Simulation summary

When the Al2PAs(100) surface [P-4m2, no. 115] (d_slab = 9.9 Å) is calculated with DFT (PBE), the calculated band gap is 0.85 eV.

When a (100) film of HfO2 (about 10 Å thick, with S for the outermost O) is calculated with HSE06@PBE, the electron affinity is 4.18 eV.

We ran r2SCAN+rVV10 on Ti6GaAlC2 [P4/mmm, no. 123] and found that its density of states within about 0.4 eV of the Fermi level is 0.621 states/eV per atom.

When ScCu2N2I [P-6m2, no. 187] is calculated with DFT (PBEsol), the elastic constant C33 is 180.4 GPa, the elastic constant C44 is 30.66 GPa, the Poisson's ratio (Hill average) is 0.325, the longitudinal speed of sound in a polycrystal is 5.139 km/s, the transverse speed of sound in a polycrystal is 2.617 km/s and the elastic Debye temperature is 361.4 K.

We ran r2SCAN meta-GGA on the In5PAs4(11-20) surface [R3m, no. 160] (d_slab = 4.3 Å) and found that its mean distance to the nearest neighbour is 2.561 Å, its distance between the film's outermost nuclei is 2.745 Å and its shortest distance between two atoms is 2.487 Å.

When substitutional manganese on the chromium site in WCrSi4 [C2/m, no. 12] (1 out of 6) is calculated with MACE-MPA-0 (machine-learned potential), the substitution energy is -0.09 eV.

When Mg3ZnSe4 [Pm-3m] is calculated with DFT (PBEsol) (remark: doubtful), the density of states within about 0.4 eV of the Fermi level is 0.068 states/eV per atom.

When a sheet of HfZrSe2Te2 [Pm, no. 6] (1 ML) is calculated with PBE+D3(BJ), the cleavage energy is 0.47 J/m2.

When the SnSTe(001) surface [F-43m, no. 216] (d_slab = 5.6 Å) is calculated with DFT (PBE), the surface energy is 0.15 J/m2.

We ran DFT-LDA on a neutral oxygen vacancy in rutile titania (24-atom supercell) and found that its mean outward shift of the defect site's first shell of neighbours is 0.328 Å and its largest shift of a host atom is 0.387 Å.

When the (11-20) surface plane of MoP (molybdenum monophosphide) [P-6m2, no. 187] (d_slab = 9.6 Å) is calculated with DFT-LDA, the mean distance to the nearest neighbour is 2.391 Å, the distance between the film's outermost nuclei is 8.223 Å and the shortest distance between two atoms is 2.346 Å.

When the (001) surface of GeSiO4 [P-421m] (16.7 Å film) is calculated with revPBE, the ionization energy is 6.08 eV.

When NiCuAl2 [P4/mmm, no. 123] is calculated with DFT (PBE), the elastic constant C33 is 168.1 GPa, the elastic constant C44 is 106.4 GPa and the Poisson's ratio (Hill average) is 0.302.

When a neutral Br vacancy in a sheet of CuBr2 (36-atom cell) is calculated with r2SCAN meta-GGA (remark: doubtful: the cells may be in different spin or electronic states, so their differences needn't come from the stated change), the density of states within about 0.4 eV of the Fermi level is 0.735 states/eV per atom.

When a sheet of MoSeTe [P63mc, no. 186] (number of layers: 2) is calculated with PBE+D3(BJ) (remark: doubtful), the hole mass (harmonic mean over directions) is 1.403 m_e.

When NaNbO3 (sodium niobium oxide) [R3c, no. 161] is calculated with DFT-LDA, the lattice constant a is 5.428 Å, the lattice constant c is 13.58 Å, the density is 4.712 g/cm³, the mean distance to the nearest neighbour is 1.985 Å and the shortest distance between two atoms is 1.894 Å. When NaNbO3 (R3c) is measured, a = 5.481, c = 13.685 Å (12 K, neutron powder diffraction). When NaNbO3 (lueshite, Pbcm) is measured, the density is 4.44 g/cm³.